Simulation summary

According to r²SCAN, tetragonal YCu2Ge2 (I4/mmm, No. 139) has a shear modulus of 61 GPa and a Young's modulus of 155 GPa.

At the r2SCAN+U level, ZnCoF6 (R-3) shows a shear modulus of 35 GPa and a Young's modulus of 82 GPa.

At the r²SCAN level, monoclinic Tc2PdPt8 (C2/m, No. 12) shows a shear modulus of 104 GPa and a Young's modulus of 277 GPa.

At the r²SCAN level, orthorhombic SrNiRh (Imma, No. 74) shows a shear modulus of 42 GPa and a Young's modulus of 109 GPa.

According to r²SCAN, trigonal SrZn2Sb2 (P-3m1, No. 164) has a shear modulus of 19 GPa and a Young's modulus of 51 GPa.

According to r2SCAN+U, Bi3V16O32 (P1) has a shear modulus of 64 GPa and a Young's modulus of 169 GPa.

According to r²SCAN, monoclinic PbDy2Te4 (P2/m, No. 10) has a shear modulus of 23 GPa and a Young's modulus of 57 GPa.

At the r²SCAN level, V3N2 (R-3c) shows a shear modulus of 137 GPa and a Young's modulus of 357 GPa.

At the r2SCAN+rVV10 level, rhombohedral Sr3InRhO6 (R-3c, No. 167) shows a shear modulus of 67 GPa and a Young's modulus of 171 GPa.

According to r2SCAN+rVV10, orthorhombic CuS2 (Pnnm, No. 58) has a shear modulus of 38 GPa and a Young's modulus of 99 GPa.

At the r²SCAN level, Zn5Te4S (I-4) shows a shear modulus of 27 GPa and a Young's modulus of 70 GPa.

At the r²SCAN level, Al2BiP (I-42d) shows a shear modulus of 37 GPa and a Young's modulus of 94 GPa.

At the r²SCAN level, orthorhombic LaRhSe3 (Pnma, No. 62) shows a shear modulus of 40 GPa and a Young's modulus of 103 GPa.

According to r²SCAN, Mg2SnSiN4 (I-42m) has a shear modulus of 88 GPa and a Young's modulus of 223 GPa.

At the PBEsol level, hexagonal CaAuP (P63/mmc, No. 194) shows a shear modulus of 39 GPa and a Young's modulus of 99 GPa.

At the r²SCAN level, BaPdAs2 (Cmcm) shows a shear modulus of 26 GPa and a Young's modulus of 69 GPa.

According to r²SCAN, orthorhombic Zr4AlC2 (Cmcm, No. 63) has a shear modulus of 100.1 GPa and a Young's modulus of 246 GPa.

According to r²SCAN, hexagonal TaV2W2Si10 (P6222, No. 180) has a shear modulus of 163 GPa and a Young's modulus of 388 GPa.

Experiment gives HfTaC2 (alloy, Fm-3m) a Young's modulus of 559.3 GPa. According to r²SCAN, rhombohedral HfTaC2 (R-3m, No. 166) has a shear modulus of 223 GPa and a Young's modulus of 532 GPa.

At the r²SCAN level, Mn4Fe2Ga3 (I4/mmm) shows a shear modulus of 64 GPa and a Young's modulus of 160 GPa.

At the r2SCAN+rVV10 level, kyawthuite (BiSbO4) shows a shear modulus of 70 GPa and a Young's modulus of 173 GPa.

According to r²SCAN, trigonal V2Mn3Al (P-3m1, No. 164) has a shear modulus of 86 GPa and a Young's modulus of 201 GPa.

At the r2SCAN+U level, orthorhombic CrOF (Pmn21, No. 31) shows a shear modulus of 75 GPa and a Young's modulus of 197 GPa.

At the r²SCAN level, TlSb (C2/m) shows a shear modulus of 9 GPa and a Young's modulus of 24 GPa.